Calculated properties

HfZrCrN3 (I4mm) by PET-OMat-S (machine-learned potential) → G_Hill 128.2 GPa, polycrystalline Young's modulus (Hill) 324.8 GPa, elastic stiffness coefficient c11 421.5 GPa, elastic stiffness coefficient c12 152.1 GPa, elastic stiffness coefficient c13 135.2 GPa, elastic stiffness coefficient c33 399.9 GPa
alpha-elemental tantalum by PET-MAD-S 1.6 (machine-learned potential) → G_Hill 35.75 GPa, polycrystalline Young's modulus (Hill) 98.62 GPa, elastic stiffness coefficient c11 166.5 GPa, elastic stiffness coefficient c12 121.1 GPa, elastic stiffness coefficient c44 48.48 GPa; vs measured: shear modulus = 68.9 GPa (fiber), Young's modulus = 185 GPa (bcc, 293 K), C11 = 260.23 GPa (cubic, single crystal, 298 K), C12 = 161 GPa (bcc, single crystal, 298 K), C44 = 82 GPa (bcc, 300 K, adiabatic)
zinc-blende aluminium antimonide by RPBE+D3 → G_Hill 29.91 GPa, polycrystalline Young's modulus (Hill) 75.48 GPa, elastic stiffness coefficient c11 79.96 GPa, elastic stiffness coefficient c12 39.19 GPa, elastic stiffness coefficient c44 38.68 GPa, ν_H 0.262; vs measured: shear modulus = 31.1 GPa (zincblende, isotropic polycrystal average), Young's modulus = 79.4 GPa (zincblende, isotropic polycrystal average), C11 = 89.39 GPa (sphalerite, 300 K, ultrasonic wave propagation), C12 = 43.4 GPa (cubic), C44 = 41.55 GPa (sphalerite, 300 K, ultrasonic wave propagation), Poisson's ratio = 0.268 (isotropic average of measured elastic constants)
MnCo2Ni (#25) by MEAM (force field) → G_Hill 73.46 GPa, polycrystalline Young's modulus (Hill) 195.0 GPa, ν_H 0.327, longitudinal wave speed c_L in a polycrystal 5.788 km s⁻¹, transverse sound velocity v_t of the polycrystalline aggregate 2.933 km s⁻¹, elastic-constant Debye temperature T_D 436.8 K
chalcopyrite cadmium germanium diarsenide (#122) by DFT (r2SCAN) → G_Hill 31.02 GPa, polycrystalline Young's modulus (Hill) 79.65 GPa, elastic stiffness coefficient c11 92.51 GPa, elastic stiffness coefficient c12 46.19 GPa, elastic stiffness coefficient c13 48.62 GPa, elastic stiffness coefficient c33 81.62 GPa; vs measured: shear modulus = 28 GPa, Young's modulus = 76.2 GPa, C11 = 98 GPa (single crystal), C12 = 60.5 GPa (single crystal), C13 = 59.6 GPa (single crystal), C33 = 86.6 GPa (single crystal)
AlIn3Ga2As6 (#1) by MACE-MPA-0 (machine-learned potential) → G_Hill 25.04 GPa, polycrystalline Young's modulus (Hill) 65.64 GPa, frequency of the highest optical mode at Γ in the computed cell 322.1 cm-1, alloy formation enthalpy from the Imm2 parent compounds In2GaAs3 and Al2GaAs3 7.884 meV atom⁻¹
InGaSb2 (P3m1) by PET-OMAD-S (machine-learned potential) → G_Hill 20.94 GPa, polycrystalline Young's modulus (Hill) 54.18 GPa, elastic stiffness coefficient c11 70.82 GPa, elastic stiffness coefficient c12 31.71 GPa, elastic stiffness coefficient c13 24.90 GPa, elastic stiffness coefficient c33 89.76 GPa
ZnCdO2 (#115) by SevenNet-l3i5 (machine-learned potential) → G_Hill 26.00 GPa, polycrystalline Young's modulus (Hill) 72.50 GPa, alloy formation enthalpy from the F-43m parent compounds ZnO and CdO 23.99 meV atom⁻¹, ν_H 0.394, longitudinal wave speed c_L in a polycrystal 4.990 km s⁻¹, transverse sound velocity v_t of the polycrystalline aggregate 2.088 km s⁻¹